| crystal | symmetry | functional | formation energy from the elements [eV per atom] | experimental value |
|---|---|---|---|---|
| rhombohedral NdAl3C3 | R3m, rhombohedral | r2SCAN+rVV10 | -0.30 | - |
| half-Heusler ZrPtPb | - | r²SCAN | -0.88 | - |
| Sr3NCl3 | Pm-3m | r2SCAN+rVV10 | -2.10 | - |
| Th3SiN | Pnma | r²SCAN | -0.94 | - |
| InBr | Cmcm | GGA-PBE | -0.69 | formation enthalpy -175.3 kJ/mol (298 K) |
| Rb2CdO2 | Pbcn | HSE | -1.05 | - |
| monoclinic NaSbSe2 | C2/c, monoclinic | r2SCAN+rVV10 | -0.75 | - |
| Ba3HfRe2O9 | P4/mmm | r²SCAN | -2.69 | - |
| rhombohedral (PCl3)(P4O10) | R3, rhombohedral | r2SCAN+D4 | -1.79 | - |
| orthorhombic CsAuTe | Pmma, orthorhombic | r2SCAN+rVV10 | -0.79 | - |
| orthorhombic InOsO4 | P2_12_12, orthorhombic | r²SCAN | -1.38 | - |
| lautite (CuAsS) | Pnma | GGA-PBE | -0.18 | formation enthalpy -64.11 kJ/mol (298 K, EMF with Cu+ solid electrolyte) |
| LuGaTeO6 | P312 | r2SCANh | -2.23 | - |
| rhombohedral BiAlTe3 | R3m, rhombohedral | r2SCAN+rVV10 | -0.34 | - |
| orthorhombic Li4CoO4 | Cmcm, orthorhombic | GGA-PBE | -1.58 | - |
| In2Mo3O12 | R3 | GGA-PBE | -1.86 | - |